Benchmark for Ag2Hg7P8Br6 (C2/m)

### Volume
| source | value | notes |
|---|---|---|
| experiment | 24.31 Å³/atom | 173 K, diffraction |
| DFT (r2SCAN) | 24.84 Å³/atom | calculated |